Calculated properties

Cu4TlSe3 in P4/mmm, tetragonal by DFT (PBEsol) -> volume 18.5 Å³/atom
Ga5Rh2Sc5 in Immm, orthorhombic by r2SCAN meta-GGA -> volume 18.0 Å³/atom
BaTiAs2O8 in C2/m, monoclinic by HSE06 hybrid DFT -> volume 15.0 Å³/atom
TiZr2N in R-3m, rhombohedral by r2SCAN meta-GGA -> volume 17.0 Å³/atom
ScAsO4 in P2/c, monoclinic, spin polarization neglected by HSE06 hybrid DFT -> volume 10.2 Å³/atom
L21 InZrAu2 by DFT (PBEsol) -> volume 18.9 Å³/atom [experiment: volume 19.05 Å³/atom (diffraction)]
Co3GaN in Pm-3m by r2SCAN meta-GGA -> volume 10.3 Å³/atom
Cu3LaSi2 in C2/m, monoclinic by r2SCAN meta-GGA -> volume 16.4 Å³/atom